With r2SCAN-L, we obtain for Lu₅Ru₄In in P4/mmm, no. 123 a calculated electronic band gap of 0.00 eV. Calculations on AgPt₄Zn₃ in I4/mmm, no. 139 with DFT-r2SCAN yield an average volume per atom of 14.7 A^3/atom. Calculations on RuTi₂O₆ in P312, no. 149 (+0.75% biaxial strain parallel to (0001)) with DFT-r2SCAN yield a unit cell dimension a of 4.965 Å, a unit-cell edge length c of 4.385 Å, a mass per unit volume of 5.194 g/cm^3, an average nearest-neighbor distance ⟨d_NN⟩ of 1.973 Å, a shortest bond length from Ru to its first coordination sphere of 1.990 Å and a distance from ruthenium to the furthest atom in its first coordination sphere of 1.990 Å. Calculations on Cd₂GeS₄ in I4̄2m, no. 121 with MACE-MPA-0 (machine-learned potential) yield an elastic stiffness constant C44 of 19.14 GPa, a Poisson's ratio (Voigt–Reuss–Hill average) of 0.322, a polycrystalline longitudinal sound velocity of 3.454 km/s, a polycrystalline transverse sound velocity of 1.770 km/s and a Debye temperature Θ_D from the average sound velocity of 199.0 K. Calculations on PbZrS3 in Pm-3m with MACE-MPA-0 (machine-learned potential) (remark: without LO-TO splitting) yield a highest Γ-point phonon frequency of 323 cm⁻¹. With GLLB-SC, we obtain for LiAgIn₂Se₄ in I4̄, no. 82 an electron effective mass of 0.16 mₑ. Calculations on MgLa₂PbO₆ in R3̄, no. 148 with mBJ (remark: doubtful) yield a hole conductivity effective mass (directional harmonic mean) of 2.259 mₑ. With r2SCAN+D3(BJ), we obtain for ZrTe₅ in Cmcm, no. 63 (uniaxially strained by -1.5% along [001]) a unit cell dimension a of 4.031 Å, a unit-cell parameter b of 14.78 Å, a unit-cell edge length c of 13.47 Å, a mass per unit volume of 6.037 g/cm^3, an average nearest-neighbor distance ⟨d_NN⟩ of 2.885 Å and a shortest bond length from Zr to its first coordination sphere of 2.956 Å. In the lab, ZrTe5 (Cmcm) shows a = 3.96, b = 14.5, c = 13.78 Å (powder X-ray diffraction, on the paper's own axes). In the lab, unstrained ZrTe5 (Cmcm) shows a density of 6.102 g/cm³ (X-ray lattice constants). Calculations on Co₂Pt₃Cu₂ in R3m, no. 160 with EAM (force field) yield a G_VRH of 54.33 GPa, a modulus of elasticity (Hill average) of 148.4 GPa, an elastic stiffness constant C11 of 278.3 GPa, an elastic stiffness constant C12 of 151.8 GPa, an elastic stiffness constant C13 of 127.9 GPa and an elastic stiffness constant C33 of 284.5 GPa. With DFT-PBEsol, we obtain for Co2Cu3In5 in P3m1 (at 8 GPa) (remark: doubtful: the cell isn't fully relaxed) an average volume per atom of 15.7 A^3/atom. With rVV10, we obtain for C₄H₉NSe₃ in P2₁2₁2₁, no. 19 a calculated electronic band gap of 0.87 eV. With DFT-HSE06, we obtain for SrMg₆Al₂ in P4/mmm, no. 123 (remark: doubtful) a density of electronic states g(E) within roughly 0.2 eV on either side of the Fermi level of 0.309 states/eV per atom. With MACE-MPA-0 (machine-learned potential), we obtain for CoSnBiSb in Pm, no. 6 (remark: without LO-TO splitting) a highest Γ-point phonon frequency of 211 cm⁻¹. Calculations on ordered YAs₀.₅Sb₀.₅ in P3̄m1, no. 164 with DFT-r2SCAN yield an average volume per atom of 27.7 A^3/atom. With DFT-PBEsol, we obtain for D019 Ni₃Sn a density of electronic states g(E) within roughly 0.2 eV on either side of the Fermi level of 0.594 states/eV per atom. Calculations on α-Ta₂C (-1.5% biaxial strain parallel to (101̄0)) with SCAN yield a density of electronic states g(E) within roughly 0.2 eV on either side of the Fermi level of 0.234 states/eV per atom. With PET-MAD-S 1.6 (machine-learned potential), we obtain for NbIr in P4/mmm, no. 123 (-2.4% biaxial strain parallel to (100)) an average volume per atom of 15.6 A^3/atom. Experimentally, unstrained NbIr (P4/mmm) has a volume of 15.68 Å³/atom (diffraction). Calculations on Sc2CF2 in R-3m with SevenNet-0+D3(BJ) (machine-learned potential) yield an elastic stiffness constant C44 of 51.25 GPa and a Poisson's ratio (Voigt–Reuss–Hill average) of 0.286. With optB86b-vdW, we obtain for NiPdIn2 in Pmmm (Pmmm order) (remark: doubtful: it includes the strain energy of another functional's geometry) a ΔH_f of -0.29 eV/atom. With AM05, we obtain for KScBi2O6 in R3 (R3 order with 25% unlike pairs) (remark: doubtful: it includes the strain energy of another functional's geometry) a configurational energy relative to the ordered R3 structure containing 100% unlike pairs of -24.01 meV atom⁻¹. Calculations on BaAg₂ in Cmmm, no. 65 with WC yield a density of electronic states g(E) within roughly 0.4 eV on either side of the Fermi level of 0.439 states/eV per atom. With OFR2, we obtain for Fe₃Si₂ in R3̄m, no. 166 (-0.75% biaxial strain parallel to (0001)) a density of electronic states g(E) within roughly 0.2 eV on either side of the Fermi level of 0.538 states/eV per atom, a spin polarization P close to the Fermi level of -69.09 %, a highest spin moment of any atom of 1.700 Bohr magnetons, a strain energy of 2.389 meV atom⁻¹ and a mean in-plane stress (negative in compression) of -3.788 GPa. Calculations on SrCa2Cu9 in R-3m (-1% biaxial strain in the (0001) plane) with DFT-PBEsol yield a density of electronic states g(E) within roughly 0.4 eV on either side of the Fermi level of 0.449 states/eV per atom, a strain energy of 1.558 meV atom⁻¹ and a mean in-plane stress (negative in compression) of -1.209 GPa. Calculations on C₂F₄ in P2₁/c, no. 14 with HSE06+D3 yield an average volume per atom of 12.9 A^3/atom.